Calculated properties

We ran evGW0 from r2SCAN on BaZn2O3 [Immm] and found that its least direct gap by evGW0 is 4.38 eV.
When Mg5CdS6 [C2/m] is calculated with evGW0 from r2SCAN, the least direct gap by evGW0 is 3.91 eV.
We ran evGW0 from r2SCAN on β-tellurium trioxide and found that its least direct gap by evGW0 is 3.73 eV.
As measured, SrAl2O4 (P21) has a band gap of 6.5 eV. We ran evGW0 from r2SCAN on SrAl$_{2}$O$_{4}$ (strontium aluminate) [P2$_{1}$] and found that its least direct gap by evGW0 is 7.76 eV.